| formula | space group | system | functional | remark | result | observed |
|---|---|---|---|---|---|---|
| ordered MoS0.5Se1.5 | No. 156 | +1.5% biaxial strain parallel to (0001) | DFT (LDA) | - | computed direct band gap 0.990 eV | - |
| ordered In0.625Ga0.375As | No. 25 | - | DFT-HSE06 | - | computed band-gap energy 0.52 eV | - |
| CH3Cl3Sn | No. 62 | at 2 gigapascals | r2SCAN+D3(BJ) | - | volume 16.7 A^3/atom | CH3Cl3Sn (Pnma) at ambient pressure: volume 20.38 Å³/atom (293 K, diffraction) |
| C2Cl3N | No. 36 | at 3 gigapascals | DFT (LDA) | - | hole effective mass (harmonic mean over directions) 1.745 m0 | - |
| ordered Cd0.25Mg0.75S0.625Te0.375 | No. 156 | (0001) biaxial strain, ε∥ = +1%, ε⊥ = 0 | B3LYP | - | computed band-gap energy 1.76 eV | - |
| Co2AlGa2 | No. 164 | - | DFT-PBEsol | - | near-Fermi-level density of states (DOS, window half-width ≈ 0.2 eV) 0.800 states/eV per atom; Hill shear modulus 76.84 GPa; Hill-averaged Young's modulus 197.6 GPa; single-crystal elastic constant C11 256.0 GPa; single-crystal elastic constant C12 108.1 GPa; single-crystal elastic constant C13 78.65 GPa | - |
| PtPd7 | No. 65 | +1.5% [001] uniaxial strain | DFT-r2SCAN | - | distance from Pd to its farthest first-shell neighbor 2.786 Å; average lateral strain -0.627 % | - |
| Ti6In2O | No. 164 | input structure in space group P-3m1 | DFT-r2SCAN | - | near-Fermi-level density of states (DOS, window half-width ≈ 0.2 eV) 0.918 states/eV per atom | - |
| ordered AgTa0.5Nb0.5O3 | No. 146 | - | MACE-MPA-0 (machine-learned potential) | without LO-TO splitting | highest phonon wavenumber at q = 0 (without LO–TO splitting) 868 cm^-1 | - |
| TiCo7 | No. 187 | - | PBEsol+DMFT | - | largest lasting magnetic moment of any d shell in the paramagnetic regime 0.572 Bohr magnetons; largest unscreened (instantaneous) d-shell local moment 1.617 Bohr magnetons; m*/m_band 1.808 | - |
| Mo2W7 | P-3m1 | - | DFT-r2SCAN | - | mass density 17.14 g/cm^3; mean NN distance 2.738 Å; unit-cell edge length a 4.487 Å; lattice parameter c 8.216 Å; average distance from the Mo site to its 8 nearest neighbors 2.744 Å | - |
| BaSb | No. 225 | - | DFT-r2SCAN | - | near-Fermi-level density of states (DOS, window half-width ≈ 0.2 eV) 1.594 states/eV per atom; ⟨vF⟩ 3.592 10⁵ m/s; energy per atom referenced to the P-62m structure 339.5 meV per atom | - |
| AuBSe2 | No. 122 | - | DFT-HSE06 | - | computed band-gap energy 1.64 eV | - |
| Pt2Ni3TiAl6 | No. 38 | +0.75% [100] uniaxial strain | DFT-PBEsol | - | volume 13.4 A^3/atom | - |
| Ca2VO4 | No. 55 | in the ferromagnetic phase | DFT-r2SCAN | - | formation energy per atom -3.07 eV/atom | - |
| Sn4PbAs2 | P1 | - | DFT (LDA) | - | near-Fermi-level density of states (DOS, window half-width ≈ 0.4 eV) 0.267 states/eV per atom | - |
| Nb2Co4Si3 | No. 164 | - | BEEF-vdW | doubtful: it includes the strain energy of another functional's geometry | formation energy per atom -0.22 eV/atom | - |
| CaAg2S2 | P-3m1 | at 20 GPa | DFT-HSE06 | - | computed band-gap energy 2.22 eV | - |
| ZrRu2N | No. 129 | - | HSE12s | doubtful | volume 13.2 A^3/atom | - |
| MoAu4 | No. 12 | +1% biaxial strain parallel to (010) | DFT-PBEsol | - | unit-cell edge length a 9.103 Å; unit cell dimension b 4.026 Å; lattice parameter c 6.424 Å; mass density 17.54 g/cm^3; mean NN distance 2.816 Å; shortest center-to-vertex distance in the Mo coordination polyhedron 2.854 Å | - |
| Ba2TiNbO6 | P4/mmm | +1.12% shear strain between [100] and [001] | DFT-r2SCAN | - | mean NN distance 2.179 Å; shortest center-to-vertex distance in the O coordination polyhedron 2.023 Å; distance from O to its farthest first-shell neighbor 2.027 Å | - |
| MoTlOF2 | P4/mmm | P4/mmm order | BLYP | - | near-Fermi-level density of states (DOS, window half-width ≈ 0.4 eV) 0.554 states/eV per atom; maximum site-projected spin moment 0.000 Bohr magnetons | - |
| LuFeGe2 | No. 63 | - | DFT-r2SCAN | - | distance from Lu to its farthest first-shell neighbor 3.523 Å | - |
| CrNi2Al3 | No. 123 | -2% biaxial strain parallel to (001) | MACE-MPA-0 (machine-learned potential) | not the ground state | energy relative to the unstrained structure 2.165 meV per atom; mean in-plane stress σ∥ (positive = tensile) -1.286 GPa | - |